Simulation summary

sodium orthoantimonate in P2/c by MACE-MPA-0+D3(BJ) (machine-learned potential) → average volume per atom 12.2 Å³/atom; vs lab value: volume = 12.21 Å³/atom (diffraction)